CuIn2SnBi (space group P3m1) by r2SCAN (remark: without LO-TO splitting) => top zone-centre optical mode 161 1/cm
Y2Co2RhGe (space group C2/m) by PET-OMat-S (machine-learned potential) => min. optical phonon freq. at Γ (imag. as negative) 64.59 1/cm
ScAgS2 (space group P-42_1m) by r2SCAN (remark: without LO-TO splitting) => top zone-centre optical mode 313 1/cm
Ca2GeTe3 (space group P-3m1) by PBEsol => E_form -1.1 eV per atom
Mn2Fe4Al3Sn3 (space group Imm2) by PBEsol => mixing enthalpy with respect to Cmmm MnFe2Sn3 and Cmmm MnFe2Al3 -4.001 meV/atom, νH 0.257, longitudinal sound velocity vl (polycrystalline) 5.834 km/s, polycrystalline shear wave velocity 3.338 km/s, Debye temperature from elastic wave velocities 437.2 K
MgTa2O6 (space group C2/m) by vdW-DF2 => calculated smallest valence-to-conduction band gap at the same k-point 4.262 eV; vs experiment: MgTa2O6 (P42/mnm): optical gap 4.28 eV (at an unstated temperature, from the absorption edge in transmission, on a single crystal)
MoW2N6 (space group C222), at 0.5 GPa by LDA => calculated smallest valence-to-conduction band gap at the same k-point 0.874 eV
zinc-blende BeS (space group F-43m), +1% uniaxial strain along [110] by LDA => calculated band gap 2.8 eV; vs experiment: unstrained BeS (F-43m): band gap 5.5 eV
CdHg3Se4 (space group Pm-3m) by r2SCAN => volume 23 A^3/atom
Cs4Mg2Zn2As3P (space group Fmm2) by PBEsol => E_form -0.5 eV per atom
FeGa2S4 (space group P-42m) by MACE-MPA-0 (machine-learned potential) (remark: not the ground state) => elastic constant C44 29.26 GPa, νH 0.286, longitudinal sound velocity vl (polycrystalline) 4.637 km/s, polycrystalline shear wave velocity 2.539 km/s, Debye temperature from elastic wave velocities 303.2 K
InBN2 (space group P-4m2) by PBEsol => Debye temperature from elastic wave velocities 650.7 K
Co3SiAl2 (space group P4/mmm) by PBEsol => min. optical phonon freq. at Γ (imag. as negative) 153.8 1/cm
α-SnS, -1.2% biaxial strain in the (010) plane by r2SCAN => lattice parameter a 11.21 angstrom, unit-cell parameter b 3.982 angstrom, lattice constant c 4.494 angstrom, crystal density 4.992 g/cm3, nearest-neighbor distance averaged over all atoms 2.634 angstrom, shortest bond length from S to its first coordination sphere 2.634 angstrom; vs experiment: SnS (Pnma): a = 11.19, b = 3.98, c = 4.33 Å (295 K, synchrotron powder XRD, on the paper's own axes); unstrained SnS (herzenbergite, Pnma): density 5.2 g/cm³ (from X-ray cell)
InAlN2 (space group R3m), +0.8% biaxial strain in the (10-10) plane by PBEsol+D3 => volume 13 A^3/atom
W2Co (space group Fmmm) by PET-OMAD-S (machine-learned potential) => bulk modulus B 295 GPa